First-principles data

crystal  space group  system  theory  remark  cell volume per atom [A^3/atom]  measured
trigonal In2O3  #164  -  vdW-DF-C09  -  12.5  In2O3 (R-3c): volume 12.61 Å³/atom (diffraction)
rutile SnO2  P42/mnm  -1% biaxial strain in the (110) plane  SevenNet-0 (machine-learned potential)  -  12.4  unstrained SnO2 (P42/mnm): volume 11.92 Å³/atom (diffraction)
rhombohedral MgSnN2  #160  ε_[0001] = +3%, uniaxial  r2SCAN  -  14.4  -
HfWO5  Pmn21  +1% biaxial strain in the (010) plane  PET-OMat-S (machine-learned potential)  doubtful  14.8  -
trigonal NbTi2O6  #164  -  PBE  -  9.8  -
tetragonal CdHgSe2  #115  -  LDA  -  28.3  -
trigonal NbMoCSi  #156  -  LDA  -  12.7  -
Ti2NBr  Pmm2  +1.5% biaxial strain in the (001) plane  MACE-MPA-0 (machine-learned potential)  -  14.8  -
monoclinic Co2Ni3CuAl6  #8  -  PET-OMat-S (machine-learned potential)  -  12.1  -
cubic CdF2  -  under 1.5 GPa  LDA  -  12.2  CdF2 (Fm-3m) at ambient pressure: volume 13.03 Å³/atom (diffraction)
GaAlO3  R-3c  -  PBE  -  9.6  -
rhombohedral AgCuBr2  #160  ε_[0001] = +2.25%, uniaxial  PET-OMAD-S (machine-learned potential)  -  24.9  -